| compound | symmetry | case | measured | functional | remark | result |
|---|---|---|---|---|---|---|
| AuRbC2 | P4/mmm | neutral copper interstitial defect, supercell size: 32 atoms | - | DD-RSH-CAM | - | theoretical widest gap near the Fermi level 3.048 eV; theoretical gap between filled and empty levels 0.000 eV |
| delafossite GaCuO2 | - | molybdenum atom occupying a copper lattice site, x_Mo = 14.3% | undoped GaCuO2 (R-3m): band gap 2.55 eV (powder, optical absorption) | r2SCAN0 | - | theoretical widest gap near the Fermi level 2.033 eV; theoretical gap between filled and empty levels 2.033 eV; net spin moment of the cell 5 μB |
| BaCuSi2P3 | P21/m | Na substituting for Ba, 1 in 6 | - | HSE06 | - | theoretical widest gap near the Fermi level 1.009 eV; theoretical gap between filled and empty levels 0.000 eV |
| HgCdMg2Te4 | I-4 | neutral tellurium interstitial, supercell size: 32 atoms | - | sX-LDA | - | theoretical widest gap near the Fermi level 0.897 eV; theoretical gap between filled and empty levels 0.897 eV |
| Ag2Ga2Se3Te | C2 | Sb substituting for Se (site 1 of 2), 1 in 12 | - | DD-RSH-CAM | - | theoretical widest gap near the Fermi level 0.366 eV; theoretical gap between filled and empty levels 0.000 eV |
| Ag2InAlTe4 | I-4 | Pb substituting for In, 1 in 5 | - | PBEsol | - | theoretical widest gap near the Fermi level 0.512 eV; theoretical gap between filled and empty levels 0.000 eV |
| GeSb2Te4 | R3m | Ti substituting for Ge, 1 in 7 | - | PBE0 | doubtful | theoretical widest gap near the Fermi level 0.754 eV; theoretical gap between filled and empty levels 0.754 eV |
| Ca2GeS4 | P2_1 | neutral missing calcium atom (site 1 of 2), supercell size: 28 atoms | - | HSE06 | - | theoretical widest gap near the Fermi level 3.382 eV; theoretical gap between filled and empty levels 3.382 eV |
| cheremnykhite (V2Zn3Pb3TeO14) | - | - | band gap 3.68 eV (trigonal) | PBEsol | - | theoretical widest gap near the Fermi level 3.001 eV; theoretical gap between filled and empty levels 3.001 eV |
| In3Sc3Y2N8 | C2/m | - | - | HSE06 | - | theoretical widest gap near the Fermi level 2.548 eV; theoretical gap between filled and empty levels 2.548 eV |
| MgCa2O3 | P-3m1 | copper atom occupying a magnesium lattice site, 1 out of 4 | - | HSE06 | doubtful | theoretical widest gap near the Fermi level 2.680 eV |
| Na3POS3 | Cmc2_1 | - | - | revPBE0 | - | theoretical widest gap near the Fermi level 4.911 eV; theoretical gap between filled and empty levels 4.911 eV |
| orthorhombic InS | - | - | band gap 1.9 eV (orthorhombic) | OFR2 | doubtful: the k-points may have missed a band edge, or a crossing of bands | theoretical widest gap near the Fermi level 1.273 eV; theoretical gap between filled and empty levels 1.273 eV |
| ZrSe3 | P2_1/m | ruthenium atom occupying a zirconium lattice site, 1 out of 8 | ZrSe3 (P21/m): optical gap 1.1 eV (for indirect transitions, at room temperature, from a Tauc plot of absorption, on a single crystal) | DSH | - | theoretical widest gap near the Fermi level 1.235 eV; theoretical gap between filled and empty levels 1.235 eV |
| SnPb4Se5 | C2/m | neutral missing selenium atom (site 2 of 3), supercell size: 30 atoms | - | GW (G0W0 from r2SCAN) | doubtful | theoretical widest gap near the Fermi level 0.383 eV; theoretical gap between filled and empty levels 0.383 eV |
| AgS2 | P2/c | neutral missing sulfur atom (site 2 of 2), supercell size: 24 atoms | - | B1WC | - | theoretical widest gap near the Fermi level 1.217 eV |
| CaP | P-62m | antimony atom occupying a phosphorus lattice site (site 2 of 2), 1 out of 36 | - | vdW-DF3-opt1 | - | theoretical widest gap near the Fermi level 0.307 eV; theoretical gap between filled and empty levels 0.307 eV |
| chalcopyrite CuBSe2 | I-42d | Ta substituting for Cu, 1 in 8 | - | LDA | - | theoretical widest gap near the Fermi level 0.778 eV; theoretical gap between filled and empty levels 0.042 eV |
| CdCu2SiS2Se2 | C2 | mercury atom occupying a cadmium lattice site, 1 out of 4 | - | RS-DDH | - | theoretical widest gap near the Fermi level 1.520 eV; theoretical gap between filled and empty levels 1.520 eV |
| WMoS2Se2 | - | Sb substituting for Se (next to 2 Mo and 1 W) in a sheet, 1 in 12 | - | PBEsol | - | theoretical widest gap near the Fermi level 1.452 eV; theoretical gap between filled and empty levels 0.000 eV |
| wurtz-stannite CdCu2SiSe4 | - | tantalum atom occupying a cadmium lattice site, 1 out of 4 | - | PBEsol | - | theoretical widest gap near the Fermi level 0.470 eV; theoretical gap between filled and empty levels 0.000 eV |
| CaInAlS4 | Cmcm | neutral In-on-Al antisite, 28-atom cell | - | LDA | - | theoretical widest gap near the Fermi level 1.148 eV; theoretical gap between filled and empty levels 1.148 eV |
| MgCu2SiS4 | Pmn21 | Ni substituting for Mg, 1 in 4 | undoped MgCu2SiS4 (orthorhombic, Pmn21): band gap 3.2 eV | r2SCAN | - | theoretical widest gap near the Fermi level 1.704 eV; theoretical gap between filled and empty levels 0.336 eV |
| 2H-CuScO2 | - | cerium atom occupying a scandium lattice site, 1 out of 8 | undoped CuScO2 (phase not stated): optical gap 3.3 eV | HLE16 | - | theoretical widest gap near the Fermi level 1.060 eV; theoretical gap between filled and empty levels 0.611 eV |
| Ga4PAs2Sb | Amm2 | - | - | HSE06 | - | theoretical widest gap near the Fermi level 0.536 eV; theoretical gap between filled and empty levels 0.536 eV |
| TiGeO4 | Pmmm | nitrogen atom occupying an oxygen lattice site (next to 3 Ge), x_N = 12.5% | - | HSE06 | - | theoretical widest gap near the Fermi level 2.643 eV; theoretical gap between filled and empty levels 2.643 eV; net spin moment of the cell 1 μB; largest spin moment on one atom 0.737 μB |
| SnGe5Si2 | I-4 | lead atom occupying a tin lattice site, 1 out of 5 | - | HSE06 | - | theoretical widest gap near the Fermi level 0.751 eV; theoretical gap between filled and empty levels 0.751 eV |
| Al2In5As4Sb3 | Cm | neutral arsenic-on-antimony antisite defect (next to 4 In), supercell size: 28 atoms | - | GW (G0W0 from r2SCAN) | - | theoretical widest gap near the Fermi level 0.402 eV; theoretical gap between filled and empty levels 0.402 eV |
| AlSc3N4 | Pmmn | - | - | HSE06 | - | theoretical widest gap near the Fermi level 1.353 eV; theoretical gap between filled and empty levels 1.353 eV |
| WSnO5 | C2 | indium atom occupying a tin lattice site, 1 out of 4 | - | DD-PBE0 | doubtful | theoretical widest gap near the Fermi level 2.089 eV |
| SnGaAgS4 | I-4 | indium atom occupying a tin lattice site, 1 out of 5 | - | PBEsol | - | theoretical widest gap near the Fermi level 1.321 eV; theoretical gap between filled and empty levels 0.000 eV |
| YHBr2 | R3m | neutral hydrogen interstitial, supercell size: 28 atoms | - | r2SCAN+D3(BJ) | - | theoretical widest gap near the Fermi level 4.013 eV; theoretical gap between filled and empty levels 0.000 eV |